Computed values

Calculations on SrCaRuCuO6 (space group R3, No. 146) with WC yield a largest spin moment on one atom of 0.851 μB. Calculations on the (11-20) surface of V3CoNi2Si3 (space group P3m1) (3.7 Å film) with r²SCAN+rVV10 (remark: doubtful: the run may have ended in a false, metastable or unconverged electronic or spin state) yield a surface energy of 2.09 J/m2. Calculations on the (110) surface plane of VRuIrGa (space group F-43m, No. 216) (8.5 Å film) with vdW-DF-cx yield a density of states within about 0.2 eV of the Fermi level of 0.718 states/eV per atom and a largest spin moment on one atom of 0.004 μB. Calculations on PtAl4Si (space group R-3m, No. 166) with HISS yield a density of states within about 0.4 eV of the Fermi level of 0.277 states/eV per atom. Calculations on Ti2Ni3Si4 (space group P-3m1, No. 164) with DFT (r2SCAN) yield a volume of 14.0 Å³/atom. With DFT-LDA, we obtain for H substituting for O (site 1 of 3) in SO3 (sulfur trioxide) (space group P2_1/c, No. 14) (1 in 24) a net spin moment of the cell of 1 μB and a largest spin moment on one atom of 0.392 μB. Calculations on the (10-10) surface plane of BaPd2Au (space group R-3m, No. 166) (8.0 Å film) with hybrid DFT (HSE06) yield a work function of 3.51 eV. Calculations on the (110) surface plane of SrBiBS4 (space group C2/m, No. 12) (11.2 Å film) with HSE12 yield an electron affinity of 3.07 eV. Calculations on a neutral Pd vacancy defect in HfPtPd2 (space group Cmcm, No. 63) (32-atom cell, from the pure elements) with PET-OMAD-S (machine-learned potential) yield a defect formation energy of 2.18 eV. With r²SCAN+D3(BJ)-ATM+SOC, we obtain for Ca substituting for K in KCuBi2S4 (space group P21) (1 in 4) (remark: doubtful: it includes the strain energy of another functional's geometry) a substitution energy of -1.17 eV. With DFT (r2SCAN), we obtain for a neutral Sc-on-In antisite (site 3 of 3) in ScIn6GaN8 (space group C2/m) (32-atom cell) a theoretical widest gap near the Fermi level of 0.873 eV and a theoretical gap between filled and empty levels of 0.873 eV. With DFT (r2SCAN), we obtain for MgZnF2 (space group R-3m, No. 166) a density of states within about 0.4 eV of the Fermi level of 0.129 states/eV per atom. Calculations on the (110) surface plane of InGa2AlSe6 (space group C2/c, No. 15) (8.4 Å film) with DFT-LDA yield a theoretical smallest direct gap of 1.114 eV. Calculations on the (100) surface plane of Zr2RuGe2 (space group P4/mbm, No. 127) (6.4 Å film) with r²SCAN+D3(BJ) yield a density of states within about 0.2 eV of the Fermi level of 0.657 states/eV per atom. Calculations on a neutral Ga vacancy (site 2 of 6) in Ga6Al2As3Sb5 (space group Pm) (32-atom cell) with hybrid DFT (HSE06) yield a theoretical widest gap near the Fermi level of 0.556 eV and a theoretical gap between filled and empty levels of 0.000 eV. With DFT (PBEsol), we obtain for I substituting for S (next to 2 Ac, 1 La and 3 Rb) in Rb2AcLaS4 (space group P2/m, No. 10) (1 in 16) a substitution energy of 1.47 eV. With r²SCAN+D3(BJ), we obtain for AlPS4 (aluminum thiophosphate) (space group C2/m, No. 12) an energy of formation of -0.76 eV/atom. Calculations on W5GeSi9 (space group I4mm, No. 107) with DFT (PBEsol) yield an energy of formation of -0.40 eV/atom. Calculations on Cu substituting for Zn (next to 8 Zn) in YScZn6 (space group P4/mmm, No. 123) (1 in 24) with DFT (PBEsol) yield a density of states within about 0.4 eV of the Fermi level of 0.288 states/eV per atom. With hybrid DFT (HSE06), we obtain for LaOsGe3 (space group I4mm, No. 107) a density of states within about 0.4 eV of the Fermi level of 0.293 states/eV per atom. With hybrid DFT (HSE06), we obtain for CaPo (space group Fm-3m) a theoretical band gap of 2.13 eV. With DFT (r2SCAN), we obtain for MnFe2Ni (space group R-3m, No. 166) (remark: doubtful) an energy of formation of 0.08 eV/atom. With DFT (PBEsol), we obtain for the (110) surface plane of Fr2NaFeCl6 (space group Fm-3m, No. 225) (11.0 Å film) a largest spin moment on one atom of 3.892 μB. Calculations on Hf substituting for Sc (site 2 of 2) in Sc2TiVO6 (space group R3) (25% Hf) with DFT (r2SCAN) (remark: not the ground state) yield a largest spin moment on one atom of 2.187 μB. With rev-vdW-DF2, we obtain for the (11-20) surface plane of AgAuCuSn (space group P3m1, No. 156) (4.2 Å film) a work function of 4.55 eV. With DFT (r2SCAN), we obtain for Ba2Pd3AgSb4 (space group P-4m2, No. 115) a lattice constant a of 4.801 Å and a lattice constant c of 10.88 Å. Calculations on a neutral Ni vacancy defect (next to 1 Co, 7 Cu and 4 Ni) in CoNi2Cu5 (space group Pm, No. 6) (32-atom cell, from the pure elements) with DFT (PBEsol) yield a defect formation energy of 1.48 eV. With DFT (r2SCAN), we obtain for the (100) surface of CdHg4Te5 (space group Imm2) (6.9 Å film) a mean distance to the nearest neighbour of 2.793 Å, a distance between the film's outermost nuclei of 5.045 Å and a shortest distance between two atoms of 2.774 Å. Calculations on a neutral O vacancy defect (site 1 of 4) in LaNbO4 (lanthanum niobate) (space group P2_1, No. 4) (24-atom cell) with DFT (PBEsol) yield a theoretical widest gap near the Fermi level of 2.634 eV and a theoretical gap between filled and empty levels of 0.155 eV. Experiment gives LaNbO4 (C2/c) an optical gap of 4.35 eV (from a fit that allows for excitons, at an unstated temperature, by diffuse reflectance, on a powder). With DFT (r2SCAN), we obtain for O substituting for F in SrCaF2 (space group R-3m, No. 166) (12.5% O) (remark: doubtful: the average over energy may be far from the value at the Fermi level itself, and can even change the other way) a density of states within about 0.4 eV of the Fermi level of 0.266 states/eV per atom. Calculations on Hf2ZrCoNi2Al3 (space group Amm2, No. 38) with DFT (PBEsol) yield a volume of 15.3 Å³/atom. With WC, we obtain for the (010) surface plane of SrRh2Bi2 (space group P2_1/m, No. 11) (9.5 Å film) (remark: doubtful: it includes the strain energy of another functional's geometry) a surface energy of 0.75 J/m2.